{"formula": "orthorhombic CuGeO3", "case": "(001)-plane biaxial strain: +0.5%", "lab value": "unstrained CuGeO3 (Pmma): optical gap = 3.5 eV (roughly, at an unstated temperature, from the absorption edge)", "xc": "rVV10", "remark": "not the ground state; doubtful: the gap is so narrow that the bands may be crossed or inverted", "calculated band gap [eV]": 0.08}
{"formula": "Ba4AgAu3Sb4", "sg": "C2", "xc": "PET-MAD-S 1.6 (machine-learned potential)", "transverse speed of sound in a polycrystal [km/s]": 1.849, "elastic Debye temperature [K]": 193.7}
{"formula": "Ti2AlC", "sg": "R-3m", "case": "(11-20)-plane biaxial strain: -1.5%", "xc": "GGA-PBEsol", "density of states within about 0.2 eV of the Fermi level [states/eV per atom]": 0.363, "mean Fermi velocity [10⁵ m/s]": 3.964, "energy relative to the unstrained cell [meV/atom]": 6.560, "mean in-plane stress, positive in tension [GPa]": -5.224}
{"formula": "MgLa2ZrO6", "sg": "R-3", "xc": "LDA (VWN)", "hole mass (harmonic mean over directions) [m_e]": 1.098}
{"formula": "CsCO3", "sg": "R-3c", "xc": "r²SCAN", "volume [Å³ per atom]": 23.7}
{"formula": "Ti5Ga", "sg": "Cmmm", "xc": "GGA-PBEsol", "density of states within about 0.4 eV of the Fermi level [states/eV per atom]": 1.256, "highest zone-centre vibration of the computed cell [cm⁻¹]": 258.2}
{"formula": "Ca2PtPd", "sg": "P4/mmm", "xc": "PET-OMat-S (machine-learned potential)", "elastic constant C44 [GPa]": 25.89, "Poisson's ratio (Hill average)": 0.334, "longitudinal speed of sound in a polycrystal [km/s]": 3.580, "transverse speed of sound in a polycrystal [km/s]": 1.789, "elastic Debye temperature [K]": 214.5}
{"formula": "Mg3PCl3", "sg": "Pm", "xc": "RS-DDH", "calculated smallest direct gap [eV]": 3.996}
{"formula": "Mn6Bi3SeS2", "sg": "C2/m", "xc": "DFT-LDA", "net moment [μB per atom]": 2.12}
{"formula": "ZrTi3Sb2P2", "sg": "P3m1", "xc": "r²SCAN", "lowest optical phonon at the zone centre (negative if imaginary) [cm⁻¹]": 95.81}
{"formula": "tetrataenite (NiFe)", "lab value": "volume = 11.49 Å³/atom (diffraction)", "xc": "TPSS", "volume [Å³ per atom]": 11.0}
{"formula": "Hf3S4Te2", "sg": "P3m1", "xc": "rVV10", "density of states within about 0.2 eV of the Fermi level [states/eV per atom]": 0.262, "shear modulus (Hill average) [GPa]": 20.76, "Young's modulus (Hill average) [GPa]": 51.67, "elastic constant C11 [GPa]": 100.9, "elastic constant C12 [GPa]": 19.96, "elastic constant C13 [GPa]": 12.39}
{"formula": "B3As2Sb", "sg": "P-4m2", "xc": "GGA-PBEsol", "energy of formation [eV per atom]": 0.14}
{"formula": "CoNi3Cu2In2", "sg": "Fmmm", "xc": "r²SCAN", "density [g/cm³]": 9.368, "mean distance to the nearest neighbour [Å]": 2.609, "lattice constant a [Å]": 7.265, "lattice constant b [Å]": 7.491, "lattice constant c [Å]": 7.710, "mean distance from Ni to its 12 nearest neighbours [Å]": 2.648}
{"formula": "YNiB2", "sg": "Amm2", "xc": "PET-OMat-S (machine-learned potential)", "bulk modulus [GPa]": 126}
{"formula": "ordered Ta0.5Nb0.5", "sg": "Fd-3m", "xc": "PET-OMat-S (machine-learned potential)", "energy of formation [eV per atom]": 0.01}
{"formula": "SrMoF6", "sg": "P312", "case": "+1.6% biaxial strain in the (11-20) plane", "xc": "r²SCAN", "remark": "doubtful: the cells may differ in a second way, such as a distortion that only some of them made, so their differences needn't come from the stated change; without LO-TO splitting", "top optical phonon [cm⁻¹]": 615}
{"formula": "AgNaCdSiS4", "sg": "I-4", "xc": "GGA-PBEsol", "elastic constant C13 [GPa]": 43.91, "elastic constant C33 [GPa]": 76.93, "elastic constant C44 [GPa]": 14.72, "Poisson's ratio (Hill average)": 0.370, "longitudinal speed of sound in a polycrystal [km/s]": 4.457, "transverse speed of sound in a polycrystal [km/s]": 2.022}
{"formula": "Ta3As", "sg": "Pm-3n", "case": "on the lattice of V3As", "xc": "HSE", "remark": "doubtful", "density of states within about 0.2 eV of the Fermi level [states/eV per atom]": 0.238}
{"formula": "MgScNi4", "sg": "F-43m", "xc": "LAK", "energy of formation [eV per atom]": -0.29}
{"formula": "WMoGeSi3", "sg": "Cm", "xc": "r²SCAN", "resistivity at 300 K [μΩ cm]": 14.4}
{"formula": "Pt3Se6S2", "sg": "P1", "xc": "LAK", "density of states within about 0.4 eV of the Fermi level [states/eV per atom]": 0.406}
{"formula": "Rb3YBr6", "sg": "R-3", "case": "on the lattice of Rb3ScBr6", "xc": "GGA-PBEsol", "calculated smallest direct gap [eV]": 4.431}
{"formula": "LiVCoAl", "sg": "F-43m", "case": "(001)-plane biaxial strain: +2.4%", "xc": "B1WC", "calculated band gap [eV]": 0.86}